Calculations on Ba2C2I (C2/c) with SevenNet-0 (machine-learned potential) (remark: doubtful: it relaxed to a cell whose proportions differ from the given one's by over 8%; without LO-TO splitting) yield an ω_max(Γ) of 1703 1/cm.
Calculations on HoLiO2 (R-3m) with r2SCAN0 yield a calculated band gap of 6.94 eV.
Calculations on S (sulfur) (P41212) (under 4 GPa pressure) with rev-vdW-DF2 yield a V/N of 19.4 Å3/atom. Experiment gives S (Fddd) at ambient pressure a volume of 25.76 Å³/atom (298 K, diffraction).
Calculations on ordered CuIn0.5Al0.5SSe (P1) (under 4.5 GPa pressure) with r2SCAN yield a calculated minimum direct energy gap of 1.163 eV.
Calculations on Zn7Ti (Fm-3m) with PBEsol yield a V/N of 14.4 Å3/atom.
Calculations on AlCu2Rh2Ti3 (Pmm2) (+2.4% biaxial strain parallel to (001)) with r2SCAN yield a calculated band gap of 0.00 eV.
With PBEsol, we obtain for PbHfO3 (I4/m) a formation energy from the elements of -2.58 eV/atom.
With mTASK, we obtain for N2O (nitrous oxide) (Pnma) (+2.25% [001]/[100] shear strain) a hole conductivity effective mass (directional harmonic mean) of 4.373 m_e.
Calculations on BiSnAu (I4mm) with rVV10 (remark: doubtful) yield a Fermi-surface average of vF of 8.479 10⁵ m/s.
With HSE06, we obtain for Zn3Be2S5 (R3m) (uniaxially strained by +2.4% along [0001], zero transverse strain) a calculated minimum direct energy gap of 3.713 eV.
Calculations on Co2Pt3Pd2 (C2/m) (spins ferromagnetic) with optB88-vdW yield an average DOS within approximately ±0.4 eV of the Fermi level of 1.188 states/eV per atom, a spin polarisation near the Fermi level of -38.84 % and a maximum local spin moment of 1.941 μB.
With r2SCAN, we obtain for RhTaTi2 (Ama2) a calculated band gap of 0.00 eV.